DFT results

HgAlSe in P-6m2 / PBEsol / volume per atom 26.5 Å³/atom
Al4Cu2Rh in Cmmm / PBEsol (remark: without LO-TO splitting) / highest-frequency Γ mode without LO–TO splitting 376 1/cm
Bi2S2Sb2SeTe3 in Cm / r2SCAN+D3(BJ) / mean bond length at the Te site for 3-fold coordination 3.052 Å / mean bond length at the Se site for 3-fold coordination 2.828 Å
CaMgS2 in Cmcm / LMBJ / directionally averaged hole effective mass (harmonic mean) 0.702 m_e
AlB7N8 in P3m1, under biaxial strain of -1% in the (0001) plane / r2SCAN (remark: without LO-TO splitting) / highest-frequency Γ mode without LO–TO splitting 1285 1/cm
B2CaO3S3Zr in P1 / HSE06 (remark: doubtful) / directionally averaged hole effective mass (harmonic mean) 1.186 m_e
Ga3GeMg6Si2 in C2, under biaxial strain of -2.4% in the (001) plane, other dimensions fixed / BEEF-vdW / DOS within ~0.4 eV of E_F 0.211 states/eV per atom / ΔE vs. the undeformed cell 11.27 meV atom⁻¹ / average of the two in-plane principal stresses (tension taken as positive) -4.015 GPa
AsBaBiO6 in P312 / r2SCAN+D3(BJ) / formation energy per atom -1.72 eV per atom
HfIn6Sc4Ti in I4/mmm, under biaxial strain of +0.75% in the (001) plane / r2SCAN / lowest optical phonon frequency at Γ (imaginary shown as negative) 66.94 1/cm
C6GeSi5 in C222 / r2SCAN (remark: without LO-TO splitting) / highest-frequency Γ mode without LO–TO splitting 884 1/cm
Co2LaSi2Zr in P-3m1, under biaxial strain of -3% in the (0001) plane, other dimensions fixed / PBEsol (remark: without LO-TO splitting) / highest-frequency Γ mode without LO–TO splitting 379 1/cm
CdMg2S2Se in Imm2 / r2SCAN / volume per atom 24.6 Å³/atom
BaMo2O8Sr in Pm, under biaxial strain of +0.8% in the (100) plane / PBEsol / ΔE vs. the undeformed cell 0.310 meV atom⁻¹ / average of the two in-plane principal stresses (tension taken as positive) 0.388 GPa
Pd8Ga in I4/mmm / PET-MAD-S 1.6 (machine-learned potential) (remark: without LO-TO splitting) / highest-frequency Γ mode without LO–TO splitting 207 1/cm
F4La2Se2Sr in I4/mmm, at the lattice parameters of SrLa2S2F4 / evGW0@PBEsol / theoretical E_g (direct) 2.978 eV
chalcopyrite N2SiZn, under biaxial strain of +2% in the (110) plane, other dimensions fixed / PET-OMat-S (machine-learned potential) (remark: without LO-TO splitting) / highest-frequency Γ mode without LO–TO splitting 819 1/cm
Bi2GeSeTe3 in R3m, under biaxial strain of +3.6% in the (11-20) plane / GFN1-xTB (tight binding) / volume per atom 28.4 Å³/atom
TiSe2 in Pbcn, -1.6% biaxial strain in the (001) plane / PBEsol / volume per atom 20.5 Å³/atom [expt.: unstrained TiSe2 (P-3m1): volume 21.80 Å³/atom (diffraction)]
AlTe in Fm-3m / MS2 / volume per atom 23.9 Å³/atom
CrInLi2O4 in C2/m / PBEsol / magnetic moment 0.00 μB/atom
AlPOSe3 in P1 / r2SCAN+D3(BJ) / orientationally averaged electronic relative permittivity ε_r,∞ 4.771 / polarization-averaged long-wavelength refractive index 2.184
Ga6P5Sb in P3m1 / optB88-vdW / theoretical bandgap 0.00 eV
InMg2Rh3 in P4/mmm / PBEsol / electron-phonon resistivity at 300 K 4.8 μΩ cm
LaLuZrGa2 in I-4m2, at 8 GPa / r2SCAN-L / DOS within ~0.2 eV of E_F 0.955 states/eV per atom